Computed values

According to DFT-PBEsol, cubic mercury telluride [F-43m] has a volume of 34.5 Å³ per atom. When it is measured, the volume is 33.50 Å³/atom (diffraction).
At the Boltzmann equation in the hybrid HSE06 level, K2NiF4-type barium orthostannate shows a share of the lattice thermal conductivity that is tunnelling between modes at 300 K by the Boltzmann equation in HSE06 of 4.23 %, a ratio of the lattice thermal conductivity in HSE06 at 300 K in the best direction to that in the worst of 1.36, a lattice thermal conductivity in HSE06 at 300 K in the worst direction of 4.22 W/(m K), a mean width of the phonons, as a share of their frequency, in HSE06 at 300 K of 2.6 % and a mean lattice thermal conductivity at 300 K by the Boltzmann equation in HSE06 of 5.24 W/(m K).
At the Ziman's formula (on r²SCAN's electron-phonon coupling, with PBEsol's spin-orbit correction) level, BeCu4Hf [R3m] shows a rise of the phonon-limited resistivity with temperature at 300 K in r2SCAN, with any correction for spin-orbit coupling of 0.386 % per K.
At the DD-r²SCANH with spin-orbit coupling level, tetragonal BaTiO3 [P4mm] shows a calculated band gap of 3.77 eV. Measurements on it find a band gap of 3.4 eV.